First-principles data

Pt₃In₇ (space group Im3̄m, no. 229)
functional: r2SCAN
volume: 21 Å³ per atom
experimental value: volume = 20.95 Å³/atom (293 K, diffraction)